HSE06 run on C₁₂H₂₈N₁₂O₂ (P1̄, #2) finished: calculated least direct gap = 3.61 eV, calculated band gap with spin-orbit coupling = 3.58 eV
r²SCAN+U run on SrAg₂CuF₆ (P2₁/c, #14) finished: other spins edge below the valence band top = 0.02 eV, other spins edge above the conduction band bottom = 0.19 eV
r²SCAN+rVV10 run on BaRhBi (C2/m) finished: colour CIELAB (L*) = 72, colour CIELAB (a*) = 4, colour CIELAB (b*) = 8, colour CIELAB (C*) = 9
r²SCAN+U run on Cu₂FeF₉ (P3̄m1, #164) finished: volume = 13.3 Å³/atom
r2SCAN run on SrHfPt (P4/nmm, #129) finished: elastic constant (C11) = 124 GPa, elastic constant (C12) = 45.3 GPa, elastic constant (C13) = 40.9 GPa, elastic constant (C33) = 65.4 GPa, elastic constant (C44) = 21.3 GPa, elastic constant (C66) = 31.4 GPa
r2SCAN run on EuNi₂Si₂N (I4/mmm, #139) finished: interband ε2 (3 eV) = 6.6, interband ε2 (5 eV) = 6.7
r2SCAN run on Co₆Ga₅ (C2/m, #12) finished: formation energy = -0.12 eV/atom
HSE06 run on BaNb₂O₃(PO₄)₂ (R3̄m, #166) finished: calculated band gap = 3.51 eV [observed: band gap = 3.55 eV (powder, UV/Vis spectroscopy)]
r²SCAN+rVV10 run on Ho₄Sb₃ (I4̄3d, #220) finished: unscreened plasma energy of free electrons = 2.39 eV, lowest plasmon = 15.61 eV, sunlight absorbed by an opaque piece = 54 %, daylight through a 10 nm film = 43 %, mean interband ε2 from 800 to 2500 nm = 22
r²SCAN+rVV10 run on Al2SbP (I-42d) finished: field gradient Vzz (Al) = -0.62 ×10²¹ V/m², field gradient's asymmetry (Al) = 0.46, quadrupole coupling size (Al) = 2.19 MHz, highest NQR line (Al) = 0.631 MHz, field gradient Vzz (Sb) = -1.63 ×10²¹ V/m², field gradient's asymmetry (Sb) = 0.00
HSE06 run on Mn₃PS₈ (R3̄m, #166) finished: calculated least direct gap = 0.34 eV
r2SCAN run on CeRh₆Si₄ (P6̄m2, #187) finished: states at the Fermi level = 0.37 per eV per atom
r2SCAN run on V₆RuIr (Amm2, #38) finished: volume = 13.2 Å³/atom
r2SCAN run on FeCo₂Zn (P4/mmm, #123) finished: bulk modulus = 176 GPa
HSE06 run on weberite Na₂MnCrF₇ finished: sizes of the largest moments within atomic spheres (Mn) = 4.22 μB, sizes of the largest moments within atomic spheres (Cr) = 2.44 μB
r²SCAN+rVV10 run on C₁₀H₈Br₂Fe (P2₁, #4) finished: shear modulus = 6.6 GPa, Young's modulus = 16.7 GPa, Poisson ratio = 0.26, density = 2.42 g/cm³, hydrostatic bulk modulus = 11.6 GPa, universal anisotropy index = 1.6
r²SCAN+rVV10 run on Mg₂InBi (P2₁/m, #11) finished: reflectance (450 nm) = 68 %, reflectance (550 nm) = 64 %, reflectance (633 nm) = 62 %, reflectance (650 nm) = 62 %
r²SCAN+rVV10 run on Cs₃Ag₂CdCl₉ (P3̄m1, #164) finished: interband ε2 (3 eV) = 0.06, interband ε2 (5 eV) = 1.1
r2SCAN run on Y₃Ni₇B₂ (P6₃/mmc, #194) finished: formation energy = -0.48 eV/atom
r2SCAN run on half-Heusler HfIrAs (F-43m) finished: absorption of a small sphere in water (400 to 700 nm) = 4.3 μm²/μm³, absorption of a small sphere in water (700 to 1350 nm) = 1.4 μm²/μm³
r2SCAN run on MgHf₂P₃ (P3̄m1, #164) finished: interband ε2 (3 eV) = 11, interband ε2 (5 eV) = 12
r2SCAN run on Na2CuHgF6 (P21/c) finished: electron density of states mass = 7.2 m_e, effective density of conduction states at 300 K = 4.8e+20 per cm³, distance to the next conduction band of its spin = 0.00 eV, distance to the conduction bottom of the other spin = 0.35 eV, hole mass = 9.0 m_e, hole density of states mass = 5.5 m_e
r²SCAN+rVV10 run on CsBiHg₂Br₈ (P1̄, #2) finished: formation energy = -0.87 eV/atom
r2SCAN run on YOF (P2₁/c, #14) finished: shear modulus = 56.9 GPa, Young's modulus = 149 GPa, Poisson ratio = 0.31, density = 4.84 g/cm³, hydrostatic bulk modulus = 128 GPa, universal anisotropy index = 0.52 [observed: YOF (phase not stated): density = 5.18 g/cm³]
r2SCAN run on Ca₂GaTaO₆ (C2/m, #12) finished: elastic constant (C44) = 86.3 GPa, elastic constant (C55) = 96.4 GPa, elastic constant (C66) = 80.8 GPa, elastic constant (C15) = -12.1 GPa, elastic constant (C25) = -4.4 GPa, elastic constant (C35) = -20.5 GPa
r²SCAN shifted to the HSE06 gap run on Pb₂GeF₈ (C2/m, #12) finished: refractive index at 589 nm (along b) = 1.64, refractive index at 589 nm (at 3° from a) = 1.67, refractive index at 589 nm (nearly perpendicular to the ab plane) = 1.67
r2SCAN run on LaScIn₂ (P4/mmm, #123) finished: interband ε2 (3 eV) = 9.9, interband ε2 (5 eV) = 8.7
r2SCAN run on VCo7 (Fm-3m) finished: nearest neighbours (Co–Co) = 2.50 Å, nearest neighbours (V–Co) = 2.50 Å
r2SCAN run on LaZnAl₃ (I4̄m2, #119) finished: plasma frequency = 3.49 eV, rms Fermi velocity = 6.07 ×10⁵ m/s, resistivity times mean free path = 26.2 ×10⁻¹⁶ Ω m², lowest plasma frequency = 3.17 eV, highest plasma frequency = 3.63 eV, resistivity times mean free path along best axis = 25.1 ×10⁻¹⁶ Ω m²
r2SCAN run on RePO₅ (C2/c, #15) finished: sizes of spin moments (with spin-orbit coupling, Re) = 0.19 μB
r2SCAN run on Li₂Mg₂PdAuGa₂ (P4̄m2, #115) finished: states at the Fermi level = 0.27 per eV per atom
r2SCAN run on Sc₆C₂AsS₃ (C2/m, #12) finished: states at the Fermi level = 0.19 per eV per atom